Bi2SrO6 [P-31m, no. 162], structure from r2SCAN relaxation by G₀W₀@HSE06 => calculated bandgap 3.60 eV; vs experiment: optical gap = 1.93 eV (diffuse reflectance)
Pd [Fm-3m] by r2SCAN+D4 => a-axis length 3.902 Å; vs experiment: a = 3.891 Å
rock-salt BaS by GGA-PBE => formation energy per atom -2.13 eV per atom; vs experiment: formation enthalpy = -464 kJ/mol (298 K)
CeSn3 [Pm-3m] by LAK => spin moment per Ce atom 1.10 μ_B
gamma-CuBr [F-43m, no. 216] by LDA => shear modulus of a randomly oriented polycrystal 14.2 GPa, E_iso 39.6 GPa, Poisson's ratio (polycrystalline average) 0.397, second-order elastic constant C11 74.5 GPa, second-order elastic constant C12 59.0 GPa, second-order elastic constant C13 59.0 GPa; vs experiment: C11 = 43.5 GPa, C12 = 34.9 GPa
Ba4Ru3O10 [Cmce] by r²SCAN => cohesive energy E_coh 5.41 eV per atom
zinc-blende InSb [F-43m], on the r2SCAN+rVV10 structure by PBE0 => calculated smallest direct band-gap energy Eg,dir 0.90 eV; vs experiment: band gap = 0.18 eV (zincblende, 298 K)
EuBa2SbO6 [Fm-3m, no. 225] by PBE0 => V/N 15.3 Å^3/atom; vs experiment: volume = 15.29 Å³/atom (diffraction)